DFT results

formula & space group & case & theory & remark & result & measured \\
\hline
Cs2Hg3I8 & #8 & - & AM05 & it relaxed far from the starting structure & formation energy -0.72 eV per atom & - \\
lead sesquioxide & #14 & single point on the r2SCAN geometry & B3LYP & - & calculated band gap 2.40 eV & - \\
Magnéli phase tetratitanium heptoxide & - & structure optimized with r2SCAN+U & HLE17 & - & calculated band gap 0.42 eV & Ti4O7 (phase not stated): optical gap = 0.25 eV (low-temperature phase, approximate, optical absorption onset) \\
cubic ZrO2 & Fm-3m & - & HSE06+D3 & - & lattice constant a 5.037 Å & a = 5.124 Å (cubic) \\
tricobalt tetrasulfide & #227 & - & BEEF-vdW & - & spin moment of Co 1.50 μB & - \\
α-cesium chloride & #221 & r2SCAN+rVV10 optimized structure & r2SCAN & of the electrons alone, at long wavelengths & refractive index 1.66; birefringence 0.000 & refractive index = 1.606 (cubic, single crystal, at 10000 nm, 298 K) \\
triclinic zinc molybdate & - & - & PBE+D3 & D3 may have made this false; of the electrons alone, at long wavelengths & refractive index 1.93; birefringence 0.0700 & - \\
geikielite (MgTiO3) & R-3 & - & r²SCAN+D3 & - & electronic permittivity 4.38 & - \\
GaMo4S8 & F-43m & - & rev-vdW-DF2 & - & spin moment of Mo 0.15 μB & - \\
cesium tetrachlorocuprate(II) & #62 & - & r²SCAN0 & - & lattice constant a 9.812 Å; lattice constant b 7.605 Å; lattice constant c 12.430 Å & a = 9.65, b = 7.48, c = 12.26 Å (orthorhombic, single crystal, 0.3 K, Pnma setting, diffraction, on the paper's own axes) \\
B2 MgAg & - & - & RPBE & - & elastic constant C33 72.5 GPa; elastic constant C44 44.4 GPa; elastic constant C66 44.4 GPa & C44 = 47.55 GPa (beta', single crystal, 300 K) \\
alpha-Fe2O3 & R-3c & - & r2SCAN & - & cohesive energy 5.26 eV per atom & cohesive energy = 4.98 eV per atom \\